Calculations on La2Ti3O9 (Pmmm) with r²SCAN yield an atomic volume of 13 Å³ per atom. Experiment gives Rb2SiS3 (C2/m) a volume of 29.48 Å³/atom (296 K, diffraction). With r²SCAN, we obtain for Rb2SiS3 (C2/m) an atomic volume of 30 Å³ per atom. With r²SCAN+rVV10, we obtain for KLaSi(CN2)4 (P2_12_12) an atomic volume of 16 Å³ per atom. With r²SCAN, we obtain for Y3Cu4Ge4 (Immm) an atomic volume of 17 Å³ per atom.